Calculated properties

Q: What does rVV10 give for Hf1 Mo1 S3 Te1 (space group P3m1) (remark: without LO-TO splitting)?
A: The top zone-centre optical mode is 406 cm⁻¹.

Task: estimate the GGA-PBEsol result for NaLiTe (space group P4/nmm) (remark: without LO-TO splitting).
Answer: top zone-centre optical mode 362 cm⁻¹

Q: What does PET-OMAD-S (machine-learned potential) give for Cu1 Rh1 Sc1 Zr1 (space group F-43m) (at 6 GPa) (remark: without LO-TO splitting)?
A: The top zone-centre optical mode is 246 cm⁻¹.

Task: estimate the GGA-PBEsol result for Ge5 Si3 (space group P-4m2) (remark: without LO-TO splitting).
Answer: top zone-centre optical mode 464 cm⁻¹

Task: estimate the GGA-PBEsol result for Ba1 Ca2 Mg1 O1 (space group P4/mmm) (remark: without LO-TO splitting).
Answer: top zone-centre optical mode 234 cm⁻¹

Q: What does Tersoff (force field) give for 4H-germanium (space group P6_3/mmc) (+2.4% biaxial strain in the (11-20) plane) (remark: without LO-TO splitting)?
A: The top zone-centre optical mode is 324 cm⁻¹.
When unstrained Ge (Fd-3m) is measured, the highest zone-centre phonon is 301 cm⁻¹ (Raman spectroscopy).

Q: What does HISS give for rock-salt yttrium nitride (+1.5% biaxial strain in the (001) plane, other dimensions held) (remark: without LO-TO splitting)?
A: The top zone-centre optical mode is 253 cm⁻¹.

Q: What does HSE give for Ga3 Mg2 (space group R-3m) (remark: without LO-TO splitting)?
A: The top zone-centre optical mode is 267 cm⁻¹.

Task: estimate the GGA-PBEsol result for chalcopyrite silver aluminium sulfide (space group I-42d) (+2.4% biaxial strain in the (001) plane) (remark: without LO-TO splitting).
Answer: top zone-centre optical mode 430 cm⁻¹

Task: estimate the HSE result for Ca1 N1 P1 (space group P2_1/m) (on the lattice of CaAsN) (remark: without LO-TO splitting).
Answer: top zone-centre optical mode 918 cm⁻¹

Q: What does GGA-PBEsol give for Mg1 Sb2 Sr2 (space group Cmc2_1) (-2.4% uniaxial strain along [001], other dimensions held) (remark: without LO-TO splitting)?
A: The top zone-centre optical mode is 258 cm⁻¹.

Task: estimate the GGA-PBEsol result for Ca2 Ni3 Pt1 (space group R-3m) (remark: without LO-TO splitting).
Answer: top zone-centre optical mode 253 cm⁻¹

Q: What does HSE give for B19 MoIr (space group Pmma) (-3% uniaxial strain along [001], other dimensions held) (remark: without LO-TO splitting)?
A: The top zone-centre optical mode is 255 cm⁻¹.

Task: estimate the GGA-PBEsol result for Mn1 O6 Sr2 Te1 (space group Fm-3m) (remark: not the ground state; doubtful: the k-mesh, or the interpolation on it, may be too coarse; without LO-TO splitting).
Answer: top zone-centre optical mode 610 cm⁻¹

Q: What does GGA-PBEsol give for Cd1 In4 P4 Se1 (space group R3m) (remark: without LO-TO splitting)?
A: The top zone-centre optical mode is 323 cm⁻¹.

Task: estimate the r²SCAN result for Al1 In2 Ir3 (space group P4/mmm) (+2.4% biaxial strain in the (001) plane) (remark: without LO-TO splitting).
Answer: top zone-centre optical mode 348 cm⁻¹

Q: What does GFN1-xTB (tight binding) give for In4N3Sb (space group Pm) (remark: doubtful: it relaxed to a cell whose proportions differ from the given one's by over 8%; without LO-TO splitting)?
A: The top zone-centre optical mode is 438 cm⁻¹.

Task: estimate the r²SCAN result for CsNbCl6 (space group R-3) (at 6 GPa) (remark: without LO-TO splitting).
Answer: top zone-centre optical mode 390 cm⁻¹

Q: What does BEEF-vdW give for Cd2 Mg1 Sn1 (space group P4/mmm) (on the lattice of MgAg2Sn) (remark: without LO-TO splitting)?
A: The top zone-centre optical mode is 219 cm⁻¹.

Task: estimate the HSE result for Nb1 Pt3 (space group Pm-3m) (on the lattice of NbRh3) (remark: without LO-TO splitting).
Answer: top zone-centre optical mode 219 cm⁻¹

Q: What does GGA-PBEsol give for LuTi2Ga4 (space group I4/mmm) (+3.6% uniaxial strain along [001], other dimensions held) (remark: without LO-TO splitting)?
A: The top zone-centre optical mode is 279 cm⁻¹.

Q: What does GGA-PBEsol give for Na2MgSiTe4 (space group I-4) (remark: without LO-TO splitting)?
A: The top zone-centre optical mode is 355 cm⁻¹.

Task: estimate the r²SCAN result for C3 Hf2 Nb1 (space group P-3m1) (+1.6% uniaxial strain along [0001], other dimensions held) (remark: without LO-TO splitting).
Answer: top zone-centre optical mode 635 cm⁻¹

Q: What does Stillinger-Weber (force field) give for Cd1 Se3 Zn2 (space group P3m1) (at 3 GPa) (remark: without LO-TO splitting)?
A: The top zone-centre optical mode is 340 cm⁻¹.